cubic LiNZn2Zr3 (space group Fd-3m) by DFT (r2SCAN) => ΔEf -0.74 eV per atom
Cs2CuAsSe4 (space group I-4) by hybrid DFT (HSE06) => ΔEf -0.70 eV per atom
KCr2Te4 (space group R-3m) by r²SCAN+rVV10 => ΔEf -0.60 eV per atom
pyrochlore Lu2Ge2O7 (space group Fd-3m) by hybrid DFT (HSE06) => ΔEf -2.68 eV per atom
cubic Ge3Ti4 (space group I-43d) by DFT (r2SCAN) => ΔEf -0.67 eV per atom
tetragonal PbPd5Sb (space group I4/mmm) by DFT (LDA) => ΔEf -0.33 eV per atom
orthorhombic CsLiNaSb (space group Pmn2_1) by r²SCAN+rVV10 => ΔEf -0.60 eV per atom
orthorhombic sodium metasilicate (space group Cmc2_1) by DFT (r2SCAN) => ΔEf -2.56 eV per atom; vs lab value: formation enthalpy -1600 kJ/mol (298 K, Kubaschewski's thermochemical tables)